Calculated properties

1. cubic double perovskite Ba₂YNbO₆: PBE0@PBE calculated band gap 5.5 eV [expt.: band gap 3.8 eV (powder, diffuse reflectance)]